Computed values

| Formula | Space group | System | Method | Remark | Result | measured |
|---|---|---|---|---|---|---|
| rock-salt NaI | - | - | PBEsol+D3 | - | hole mass (harmonic mean over directions) 0.699 m_e | - |
| CsCl-type MgLa | - | - | r2SCAN | - | volume 31.5 Å³/atom | volume = 31.05 Å³/atom (diffraction) |
| YScCu₂ | Fm3̄m | - | PBEsol | doubtful | mean linear thermal expansion coefficient at 300 K 13.68 10⁻⁶/K | - |
| NiSi₂ | Fm3̄m | uniaxial strain ε = -2.25% along [001] | r2SCAN | - | density of states within about 0.2 eV of the Fermi level 0.270 states/eV per atom; mean Fermi velocity 6.570 10⁵ m/s; Drude plasma energy (mean over directions) 5.361 eV; Drude plasma energy (in the basal plane) 5.483 eV; Drude plasma energy (along c) 5.107 eV; resistivity times mean free path, ρλ (mean over directions) 13.84 10⁻¹⁶ Ω m² | unstrained NiSi2 (Fm-3m): plasma energy = 4.6 eV (Drude fit to optical constants); unstrained NiSi2 (Fm-3m): plasma energy = 4.6 eV |
| TiSiO4 | Cmmm | - | r2SCAN | - | hole mass (harmonic mean over directions) 1.738 m_e; shear modulus (Hill average) 160.8 GPa; Young's modulus (Hill average) 402.6 GPa; Poisson's ratio (Hill average) 0.252; longitudinal speed of sound in a polycrystal 10.69 km/s | - |
| SnSi₃ | Fmm2 | under biaxial strain of -0.5% in the (001) plane | GFN1-xTB (tight binding) | - | volume 25.3 Å³/atom | - |
| zinc-blende AlP | F4̄3m | pressurized to 6 GPa | PBE | - | computed smallest direct gap 3.684 eV | AlP (F-43m) at ambient pressure: smallest direct gap = 3.62 eV |
| Tl₂InGaSe₄ | I4̄2m | - | rev-vdW-DF2 | - | electron effective mass 0.39 m_e | - |
| hcp Rb | P63/mmc | - | SevenNet-0 (machine-learned potential) | doubtful: the result may have an error that comes from the set-up or the analysis | volume 91.2 Å³/atom | Rb (Im-3m): volume = 88.14 Å³/atom (77 K, diffraction) |
| alpha-quartz SiO₂ | - | under biaxial strain of -1.2% in the (0001) plane | PBEsol | - | computed band gap 5.75 eV | unstrained SiO2 (quartz, P3121): band gap = 9.0 eV (approximate) |
| Hg₂S | Pn3̄m | - | PBEsol | doubtful | density of states within about 0.2 eV of the Fermi level 0.701 states/eV per atom | - |
| hcp Ti | - | pressurized to 15 GPa | PBEsol | - | bulk modulus 168 GPa | Ti (hcp, P63/mmc) at ambient pressure: bulk modulus = 107 GPa (polycrystal) |
| Pt₂Ge₃ | P3̄m1 | - | PBEsol | - | lowest optical phonon at the zone centre (negative if imaginary) 25.94 cm⁻¹ | - |
| Hf2N2S | P-3m1 | at 6 GPa | GLLB-SC | - | computed band gap 2.02 eV | - |
| NbVMo | I4mm | - | SevenNet-l3i5 (machine-learned potential) | - | volume 15.7 Å³/atom | - |
| zinc-blende ZnTe | - | - | LAK | - | volume 30.0 Å³/atom | volume = 28.22 Å³/atom (diffraction) |